compound, symmetry, case, theory, remark, result, experiment
CrMnSe2, No. 164, -, LDA, not the ground state; doubtful: the cell isn't fully relaxed, mean atomic volume 14 Å^3/atom, -
cubic double perovskite strontium chromium rhenium oxide, -, "+3% biaxial strain in the (111) plane, other dimensions held", CHGNet 0.3.0 (machine-learned potential), -, strain energy per atom 17.48 meV atom⁻¹; average in-plane stress (tensile positive) 7.179 GPa, -
dihydrogen monoxide, No. 102, +3.6% uniaxial strain along [001], r2SCAN+D3(BJ), -, c-axis lattice parameter 3.271 Å; mass density 1.674 g/cm3; mean distance to the closest neighbouring atom 0.984 Å; shortest H nearest-neighbour distance 0.984 Å; distance from H to its farthest first-shell neighbor 0.984 Å; average strain perpendicular to the loading direction -1.299 %, "unstrained H2O (hexagonal ice, P63/mmc): density 0.917 g/cm³"
ZnSnO2, No. 99, -, PBE+D3(BJ), -, mean atomic volume 17 Å^3/atom, -
ZB indium(III) phosphide, -, "+2% uniaxial strain along [111], other dimensions held", GFN1-xTB (tight binding), without LO-TO splitting, highest-frequency Γ mode without LO–TO splitting 323 cm-1, "unstrained InP (zincblende, F-43m): highest zone-centre phonon 308.2 cm⁻¹ (4.2 K, quoted from earlier work)"
WCo7, No. 25, -, r2SCAN, -, electronic DOS in a window of about ±0.2 eV centered on the Fermi energy 0.872 states/eV per atom; spin polarization P close to the Fermi level -45.28 %; largest atomic spin magnetic moment 1.974 μ_B, -
Li4ZrTiSi2O10, P4mm, +1.2% biaxial strain in the (001) plane, LAK, -, CBM effective mass 2.59 m₀, -
In5GaNAs5, No. 8, -0.75% uniaxial strain along [001], PBEsol, -, strain energy per atom 0.252 meV atom⁻¹; longitudinal stress in uniaxial tension (+) or compression (−) -0.406 GPa, -